Simulation summary

[DFT (PBEsol)] BaZnF₄ (space group Cmc2₁): cell length a = 4.186 angstrom, unit cell dimension b = 14.55 angstrom, c-axis lattice parameter = 5.837 angstrom, density = 5.208 g/cm³, avg. NN distance r_NN = 2.109 angstrom, minimum nearest-neighbour distance = 1.973 angstrom; vs experiment: a = 4.194, b = 14.539, c = 5.84 Å (150 K, diffraction, on the paper's own axes)
[PBE+D3(BJ)] InGa₃Se₂S₂ (space group P3m1): cell length a = 3.750 angstrom, c-axis lattice parameter = 15.81 angstrom
[DFT (PBEsol)] WSe₂, Mo substituting for W (MoW) in a sheet, on 1 of 12 sublattice sites: cell length a = 3.270 angstrom, thickness between the outermost atoms = 3.350 angstrom, avg. dopant–NN distance (6 neighbors) = 2.520 angstrom, ΔA_atom/A_atom = 0.002 %
[DFT (PBEsol)] Mo₂SeS₃, ultrathin sheet: cell length a = 6.338 angstrom, unit cell dimension b = 10.98 angstrom, avg. NN distance r_NN = 2.410 angstrom, thickness between the outermost atoms = 3.443 angstrom, mean Se–neighbor distance (3 nearest neighbors) = 2.518 angstrom
[DFT (PBEsol)] MgScB₄ (space group Pmmm), Li substituting for Mg (LiMg), on 1 of 4 sublattice sites: cell length a = 3.096 angstrom, unit cell dimension b = 3.503 angstrom, c-axis lattice parameter = 5.291 angstrom, avg. dopant–NN distance (12 neighbors) = 2.486 angstrom, relative change in volume per atom = -0.784 %
[DFT (PBEsol)] Ba₂ZnN₂ (space group Immm), C substituting for N (CN), 10% C-doped, under -1% (100) epitaxial strain: cell length a = 4.082 angstrom, unit cell dimension b = 4.176 angstrom, c-axis lattice parameter = 12.69 angstrom, ⟨d_NN⟩ at the dopant site = 1.843 angstrom, relative change in volume per atom = 0.099 %
[r2SCAN+D3(BJ)] SnSTe (space group P3m1): cell length a = 3.886 angstrom, c-axis lattice parameter = 12.56 angstrom, density = 5.628 g/cm³, avg. NN distance r_NN = 2.728 angstrom, mean layer spacing = 6.280 angstrom
[DFT (PBEsol)] Fe₆GaBi (space group P-6m2): cell length a = 5.314 angstrom, c-axis lattice parameter = 4.233 angstrom
[DFT (PBEsol)] AlAs (space group I-4m2), Se substituting for As (SeAs), 1-in-27 doping, with -1% equibiaxial strain parallel to (001): cell length a = 3.974 angstrom, c-axis lattice parameter = 5.748 angstrom, avg. dopant–NN distance (4 neighbors) = 2.539 angstrom, relative change in volume per atom = -0.038 %
[DFT (PBE)] pyrochlore Bi2Sn2O7 (space group Fd-3m): cell length a = 10.76 angstrom, density = 8.193 g/cm³, avg. NN distance r_NN = 2.160 angstrom, mean Bi–neighbor distance (8 nearest neighbors) = 2.548 angstrom
[rev-vdW-DF2] Ge₂SSe (space group Pmn2₁): cell length a = 3.789 angstrom, unit cell dimension b = 10.81 angstrom, c-axis lattice parameter = 4.350 angstrom
[DFT (PBEsol)] Cu₃TaSe₄ (space group P-43m), Sb substituting for Se (SbSe), on 1 of 16 sublattice sites: cell length a = 5.607 angstrom, avg. dopant–NN distance (4 neighbors) = 2.602 angstrom, relative change in volume per atom = 0.716 %
[PBE+D3(BJ)] MnBiInTe₄ (space group R3m): cell length a = 4.195 angstrom, c-axis lattice parameter = 40.17 angstrom, density = 7.234 g/cm³, avg. NN distance r_NN = 2.910 angstrom, mean layer spacing = 13.39 angstrom
[DFT (PBE)] Mg₃Zn₂O₅ (space group R-3m): cell length a = 3.035 angstrom, c-axis lattice parameter = 36.99 angstrom
[DFT (PBEsol)] YInN₂ (space group R-3m), S substituting for N (SN), on 1 of 14 sublattice sites: cell length a = 3.436 angstrom, c-axis lattice parameter = 16.31 angstrom, avg. dopant–NN distance (6 neighbors) = 2.599 angstrom, relative change in volume per atom = 3.870 %
[DFT (PBE)] Nb₆HgSn (space group Pm-3): cell length a = 5.307 angstrom, density = 9.741 g/cm³, avg. NN distance r_NN = 2.720 angstrom, mean Nb–neighbor distance (14 nearest neighbors) = 3.084 angstrom